First-principles data

HfSiTe, sheet, under +0.5% of biaxial strain in its plane by WC (remark: doubtful) => electron work function 4.6 eV
BiSbSeTe2 (Pm, no. 6) by LDA => formation energy per atom -0.2 eV atom⁻¹
SnSi2O6 (C2) by PBEsol => mean atomic volume 14 Å³/atom
CSi3 (P3m1, no. 156) by PBEsol => mean atomic volume 15 Å³/atom
PbCdTe2(11-20) surface (R-3m, no. 166), 8.7 Å thick film by PBEsol => computed direct gap Eg,dir 0.947 eV
YScInN3 (Imm2, no. 44), Ti on the Y site, 1/5 substitution by PBEsol => a-axis lattice constant 3.280 Å, unit cell dimension b 4.630 Å, lattice constant c 9.774 Å, mean dopant-site bond length (CN = 6) 2.186 Å, per-atom volume change ΔV/V0 -2.678 %
Rb2PtI6 (Fm-3m, no. 225) by LDA => mean atomic volume 36 Å³/atom; vs experimental value: volume = 39.20 Å³/atom (diffraction)
ordered Ta0.5Nb0.5C (R-3m, no. 166), neutral C vacancy, 28-atom host supercell by PBEsol => near-Fermi-level density of states (DOS, window half-width ≈ 0.4 eV) 0.349 states/eV per atom
Sc2GaAl3N6 (C2/m, no. 12) by r²SCAN (remark: doubtful: it includes the strain energy of another functional's geometry) => formation energy per atom -1.4 eV atom⁻¹
ordered Sn0.1875Si0.125Ge0.6875 (Pm, no. 6) by r²SCAN+rVV10 => alloy formation enthalpy from the Pm parent compounds Sn5Ge11 and Si5Ge11 14.97 meV/atom
rock salt ZrN(001) surface, 9.1 Å thick film by rev-vdW-DF2 => electron work function 2.4 eV; vs experimental value: ZrN (Fm-3m): work function = 3.9 eV
Na2SrCdSb2 (Pmc21, no. 26), neutral Sb vacancy (next to 2 Cd, 6 Na and 1 Sr), 24 atoms per supercell, pure elements as reference by AM05 (remark: doubtful: it includes the strain energy of another functional's geometry) => formation energy E_f 1.9 eV